r2SCAN gives Cs2SnBr3I3 (space group R3m) (-2% biaxial strain in the (11-20) plane) a lattice constant a of 8.078 Å, a lattice constant c of 19.27 Å, a density of 4.521 g/cm³, a mean distance to the nearest neighbour of 3.005 Å, a shortest distance from Br to its first shell of neighbours of 2.636 Å and a longest distance from Br to its first shell of neighbours of 2.640 Å.
PBE predicts that La2FeAlO6 (space group P4/mmm) (at 12 GPa) has a lattice constant a of 3.750 Å, a lattice constant c of 7.558 Å, a density of 7.135 g/cm³, a mean distance to the nearest neighbour of 2.025 Å, a shortest distance from Fe to its first shell of neighbours of 1.875 Å and a longest distance from Fe to its first shell of neighbours of 1.920 Å.
r2SCAN gives HfO2 (space group Pa-3) a lattice constant a of 5.137 Å, a density of 10.32 g/cm³, a mean distance to the nearest neighbour of 2.097 Å and a shortest distance from Hf to another atom of 2.097 Å. Measurements on HfO2 (tetragonal, P42/nmc) find a density of 10 g/cm³.
LDA gives BaSrZr2O6 (space group Pmm2) a lattice constant a of 4.125 Å, a lattice constant b of 8.240 Å, a lattice constant c of 4.145 Å, a density of 5.933 g/cm³ and a mean distance to the nearest neighbour of 2.192 Å.
PBEsol predicts that ScCo4Al8 (space group I4/mmm) (-0.8% biaxial strain in the (110) plane) has a lattice constant a of 8.353 Å, a lattice constant c of 4.988 Å, a density of 4.738 g/cm³, a mean distance to the nearest neighbour of 2.495 Å, a shortest distance from Sc to its first shell of neighbours of 2.796 Å and a longest distance from Sc to its first shell of neighbours of 3.223 Å.
LDA gives CdHg5Te6 (space group C2) a lattice constant a of 7.673 Å, a lattice constant b of 4.440 Å, a lattice constant c of 20.19 Å, a density of 9.082 g/cm³, a mean distance to the nearest neighbour of 2.718 Å and a β of the conventional cell of 91.02 °.
PBE gives CdZn2S3 (space group P3m1) ([11-20] axis strained uniaxially by -1.5%) a lattice constant a of 3.952 Å, a lattice constant c of 19.62 Å, a density of 4.293 g/cm³, a mean distance to the nearest neighbour of 2.381 Å, a shortest distance from Cd to its first shell of neighbours of 2.505 Å and a longest distance from Cd to its first shell of neighbours of 2.549 Å.
rev-vdW-DF2 gives Pb8SSe7 (space group Amm2) ([100] axis strained uniaxially by +1%) a lattice constant a of 12.45 Å, a lattice constant b of 8.674 Å, a lattice constant c of 8.678 Å, a density of 7.949 g/cm³, a mean distance to the nearest neighbour of 3.040 Å and a shortest distance from S to its first shell of neighbours of 2.966 Å.
PBEsol gives C15 ZrZn2 (space group Fd-3m) (at 2.5 GPa) a lattice constant a of 7.237 Å, a density of 7.780 g/cm³, a mean distance to the nearest neighbour of 2.706 Å, a shortest distance from Zr to its first shell of neighbours of 3.000 Å, a longest distance from Zr to its first shell of neighbours of 3.134 Å and a change in volume of -2.005 %. In experiments on ZrZn2 (Fd-3m) at ambient pressure, a = 7.393 Å. In experiments on ZrZn2 (cubic, Fd-3m) at ambient pressure, the density is 7.16 g/cm³.
PBEsol gives NiAuSn8 (space group C222) (-1.2% biaxial strain parallel to (100)) a lattice constant a of 6.457 Å, a lattice constant b of 11.29 Å, a lattice constant c of 6.351 Å, a density of 8.646 g/cm³, a mean distance to the nearest neighbour of 2.702 Å and a shortest distance from Ni to its first shell of neighbours of 2.678 Å.
PBEsol predicts that Hf4Co7Ge6 (space group Im-3m) (at 7.5 GPa) has a lattice constant a of 7.648 Å, a density of 11.60 g/cm³, a mean distance to the nearest neighbour of 2.453 Å, a shortest distance from Co to its first shell of neighbours of 2.372 Å, a longest distance from Co to its first shell of neighbours of 2.420 Å and a change in volume of -3.514 %.
PBE predicts that Pt4Pd (space group R-3m) (+0.8% biaxial strain parallel to (0001)) has a lattice constant a of 2.819 Å, a lattice constant c of 34.07 Å, a density of 18.84 g/cm³, a mean distance to the nearest neighbour of 2.788 Å, a shortest distance from Pd to its first shell of neighbours of 2.782 Å and a longest distance from Pd to its first shell of neighbours of 2.819 Å.
PBEsol gives CoNi3GeSi3 (space group Pm) (+2% biaxial strain in the (001) plane) a lattice constant a of 5.301 Å, a lattice constant b of 3.324 Å, a lattice constant c of 5.577 Å, a density of 6.622 g/cm³, a mean distance to the nearest neighbour of 2.287 Å and a shortest distance from Ge to its first shell of neighbours of 2.331 Å.
PBE predicts that InAlAsSb (space group Pmm2) has a lattice constant a of 4.349 Å, a lattice constant b of 4.399 Å, a lattice constant c of 6.202 Å, a density of 4.737 g/cm³ and a mean distance to the nearest neighbour of 2.617 Å.
PBEsol gives a sheet of WSeTe (uniaxially strained by -0.5% along a shortest lattice vector) a lattice constant a of 3.363 Å, a lattice constant b of 5.834 Å, a mean distance to the nearest neighbour of 2.585 Å, a height between the outermost atoms of 3.774 Å, a shortest distance from W to its first shell of neighbours of 2.523 Å and a longest distance from W to its first shell of neighbours of 2.710 Å.
rVV10 gives ottemannite tin sesquisulfide a lattice constant a of 9.027 Å, a lattice constant b of 3.862 Å, a lattice constant c of 14.07 Å, a density of 4.518 g/cm³, a mean distance to the nearest neighbour of 2.608 Å and a shortest distance from Sn to its first shell of neighbours of 2.548 Å. Experimentally, it has a = 8.864, b = 3.747, c = 14.02 Å (diffraction, on the paper's own axes) and a density of 4.806 g/cm³ (ottemannite, calculated from X-ray cell).
PBE+D3(BJ) predicts that WMo3S8 (space group Imm2) (-1.5% biaxial strain parallel to (010)) has a lattice constant a of 3.102 Å, a lattice constant b of 24.28 Å, a lattice constant c of 5.374 Å, a density of 5.973 g/cm³, a mean distance to the nearest neighbour of 2.391 Å and a shortest distance from Mo to its first shell of neighbours of 2.390 Å.
PBEsol gives ScBN2 (space group Amm2) a lattice constant a of 13.69 Å, a lattice constant b of 4.959 Å, a lattice constant c of 4.553 Å, a density of 3.602 g/cm³ and a mean distance to the nearest neighbour of 1.597 Å.
PBEsol predicts that CoNbO2S2 (space group Pm) (at 8 GPa) has a lattice constant a of 4.771 Å, a lattice constant b of 3.292 Å, a lattice constant c of 4.772 Å, a density of 5.497 g/cm³ and a mean distance to the nearest neighbour of 1.963 Å.
rev-vdW-DF2 gives NiAsSe3 (space group C2/m) (-3.6% biaxial strain in the (001) plane) a lattice constant a of 6.330 Å, a lattice constant b of 10.67 Å, a lattice constant c of 6.451 Å, a density of 5.969 g/cm³, a mean distance to the nearest neighbour of 2.427 Å and a shortest distance from As to its first shell of neighbours of 2.522 Å.
PBE gives GaAl3 (space group C2/m) (+1.5% biaxial strain parallel to (001)) a lattice constant a of 9.774 Å, a lattice constant b of 2.980 Å, a lattice constant c of 4.851 Å, a density of 3.615 g/cm³, a mean distance to the nearest neighbour of 2.842 Å and a shortest distance from Al to its first shell of neighbours of 2.837 Å.
PBEsol predicts that rock-salt niobium carbide has a lattice constant a of 4.447 Å, a density of 7.922 g/cm³, a mean distance to the nearest neighbour of 2.224 Å, a shortest distance from Nb to its first shell of neighbours of 2.224 Å and a longest distance from Nb to its first shell of neighbours of 2.224 Å. Experimentally, it has a = 4.469 Å (B1 (NaCl), MC_x) and a density of 7.82 g/cm³ (cubic, 298 K).
PBE predicts that KYTi2O6 (space group P4/mmm) has a lattice constant a of 3.901 Å, a lattice constant c of 7.768 Å, a density of 4.492 g/cm³, a mean distance to the nearest neighbour of 2.096 Å, a shortest distance from Ti to its first shell of neighbours of 1.935 Å and a longest distance from Ti to its first shell of neighbours of 1.966 Å.
LDA predicts that NiFe (space group R-3m) has a lattice constant a of 2.430 Å, a lattice constant c of 12.07 Å and a mean distance from the Fe site to its 12 nearest neighbours of 2.442 Å.
r2SCAN gives SrCaAsI (space group Pmm2) a lattice constant a of 4.885 Å, a lattice constant b of 4.977 Å, a lattice constant c of 7.349 Å, a density of 3.063 g/cm³, a mean distance to the nearest neighbour of 2.946 Å and a shortest distance from Ca to its first shell of neighbours of 2.793 Å.
PBEsol predicts that PZT 50/50 (space group Pmm2) (+0.5% biaxial strain parallel to (001)) has a lattice constant a of 4.027 Å, a lattice constant b of 7.972 Å, a lattice constant c of 4.242 Å, a density of 7.919 g/cm³, a mean distance to the nearest neighbour of 2.035 Å and a shortest distance from Pb to its first shell of neighbours of 2.471 Å.
PBE gives VMo3Ge4Si4 (space group Imm2) (+1.2% biaxial strain parallel to (001)) a lattice constant a of 4.666 Å, a lattice constant b of 9.334 Å, a lattice constant c of 8.045 Å, a density of 7.029 g/cm³, a mean distance to the nearest neighbour of 2.628 Å and a shortest distance from Si to its first shell of neighbours of 2.598 Å.
r2SCAN predicts that NaLiSn4As4 (space group P2/m) (-0.8% biaxial strain parallel to (001)) has a lattice constant a of 6.913 Å, a lattice constant b of 3.966 Å, a lattice constant c of 9.266 Å, a density of 5.404 g/cm³, a mean distance to the nearest neighbour of 2.731 Å and a shortest distance from As to its first shell of neighbours of 2.670 Å.
PBE predicts that Ba2Co5Si4 (space group Cmce) has a lattice constant a of 10.20 Å, a lattice constant b of 13.14 Å and a lattice constant c of 5.498 Å.
PBE+U gives MgMnO3 ilmenite a lattice constant a of 5.014 Å and a lattice constant c of 13.86 Å. In the lab, MgMnO3 (R-3) shows a = 4.945, c = 13.73 Å (ilmenite, 298 K).
PBE+U predicts that Sr2YCr3O8 (space group P4/mmm) has a lattice constant a of 3.910 Å and a lattice constant c of 11.67 Å.
PBEsol gives Cu2InAlO4 (space group P-3m1) (-0.8% biaxial strain in the (0001) plane) a lattice constant a of 3.044 Å, a lattice constant c of 11.58 Å, a density of 5.946 g/cm³, a mean distance to the nearest neighbour of 1.893 Å, a shortest distance from Al to its first shell of neighbours of 1.979 Å and a longest distance from Al to its first shell of neighbours of 1.979 Å.